Calculated properties

## monoclinic Sr2LaTaO6 (Pc)
HSE06 results
calculated minimum direct energy gap: 5.97 eV

## rhombohedral GaGeSe (R-3m)
HSE06 results
calculated minimum direct energy gap: 1.10 eV

## cubic Cs3BiSe3 (P2_13)
HSE06 results
calculated minimum direct energy gap: 2.84 eV
calculated SOC-corrected band gap: 2.54 eV

## tetragonal RbLaZrO4 (P-42_1m)
HSE06 results
calculated minimum direct energy gap: 5.06 eV

## CuTaO4 (Imma)
r2SCAN+U+rVV10 results
calculated minimum direct energy gap: 0.72 eV

## monoclinic Ba2Sr3O(O2)4 (C2)
HSE06 results
calculated minimum direct energy gap: 4.47 eV
calculated SOC-corrected band gap: 4.44 eV

## NbPtAl (F-43m)
HSE06 results
calculated minimum direct energy gap: 0.68 eV

## monoclinic LaTa3N6 (P2_1/m)
HSE06 results
calculated minimum direct energy gap: 1.48 eV
calculated SOC-corrected band gap: 1.47 eV

## triclinic KZn5V5O17(SO4) (P1)
r2SCANh results
calculated minimum direct energy gap: 3.86 eV
density ρ: 3.95 g cm⁻³
formation energy with respect to competing phases: 58 meV/atom

## rhombohedral AlCrO3 (R32)
HSE06 results
calculated minimum direct energy gap: 5.14 eV
density ρ: 4.66 g cm⁻³
formation energy with respect to competing phases: 19 meV/atom

## monoclinic CdS2 (P2_1/c)
HSE06 results
calculated minimum direct energy gap: 2.36 eV
calculated SOC-corrected band gap: 2.12 eV

## rhombohedral SrGaSbO (R3m)
HSE06 results
calculated minimum direct energy gap: 1.79 eV
calculated SOC-corrected band gap: 1.47 eV

## triclinic Li3Mg2Al7Sb4Te8 (P1)
HSE06 results
calculated minimum direct energy gap: 1.99 eV
calculated SOC-corrected band gap: 1.82 eV

## tetragonal Sc2WO6 (P4_2/mnm)
HSE06 results
calculated minimum direct energy gap: 3.95 eV
calculated SOC-corrected band gap: 3.86 eV

## orthorhombic LaLuTiO5 (Pnma)
HSE06 results
calculated minimum direct energy gap: 5.45 eV
density ρ: 6.53 g cm⁻³

## CaGaI3 (Pnma)
HSE06 results
calculated minimum direct energy gap: 3.72 eV

## Na3Sc2V3O12 garnet
HSE06 results
calculated minimum direct energy gap: 4.80 eV

## trigonal Li6TeS2 (P3_112)
HSE06 results
calculated minimum direct energy gap: 3.56 eV
calculated SOC-corrected band gap: 3.35 eV
density ρ: 2.45 g cm⁻³
formation energy with respect to competing phases: 36 meV/atom

## monoclinic LiCuZnGeO4 (Pc)
HSE06 results
calculated minimum direct energy gap: 1.83 eV
calculated SOC-corrected band gap: 1.70 eV

## CuInTeS (I212121)
HSE06 results
calculated minimum direct energy gap: 0.81 eV
calculated SOC-corrected band gap: 0.68 eV

## rhombohedral V14Mo14PoO76 (R3)
HSE06 results
calculated minimum direct energy gap: 1.08 eV

## YAgSe2 (P-421m)
HSE06 results
calculated minimum direct energy gap: 1.83 eV
calculated SOC-corrected band gap: 1.82 eV

## rhombohedral Cd4(OH)BrCl4F2 (R-3m)
HSE06+D3 results
calculated minimum direct energy gap: 2.11 eV
density ρ: 4.79 g cm⁻³

## Rh2W3O12 (R-3)
r2SCAN+U results
calculated minimum direct energy gap: 2.04 eV
calculated SOC-corrected band gap: 1.89 eV

## Cs2SnS3 (Cmcm)
HSE06 results
calculated minimum direct energy gap: 2.18 eV
calculated SOC-corrected band gap: 2.17 eV

## tetragonal PbO (P4/ncc)
HSE06+D3 results
calculated minimum direct energy gap: 2.71 eV
calculated SOC-corrected band gap: 2.63 eV
density ρ: 8.59 g cm⁻³
formation energy with respect to competing phases: 52 meV/atom
experimental value: PbO (P4/nmm): smallest direct gap = 2.84 eV (300 K, optical absorption); PbO (phase not stated): density = 9.3 g/cm³; PbO (tetragonal, P4/nmm): band gap = 1.9 eV (indirect)

## orthorhombic Mo3TeS5 (Cmc2_1)
HSE06 results
calculated minimum direct energy gap: 1.48 eV
calculated SOC-corrected band gap: 1.27 eV

## rhombohedral Ag2Ta4O11 (R-3c)
HSE06 results
calculated minimum direct energy gap: 4.22 eV
calculated SOC-corrected band gap: 4.12 eV
density ρ: 9.00 g cm⁻³
formation energy with respect to competing phases: -18 meV/atom
experimental value: band gap = 3.9 eV (powder)

## Na2CaTaAs3 (Pnma)
HSE06 results
calculated minimum direct energy gap: 1.56 eV

## orthorhombic TaO(PO4) (Pnma)
r2SCAN results
calculated minimum direct energy gap: 3.90 eV

## rhombohedral BaYbS2 (R-3m)
HSE06 results
calculated minimum direct energy gap: 0.86 eV

## orthorhombic Na2Hg2CdS4 (Pbcn)
HSE06 results
calculated minimum direct energy gap: 2.63 eV
calculated SOC-corrected band gap: 2.63 eV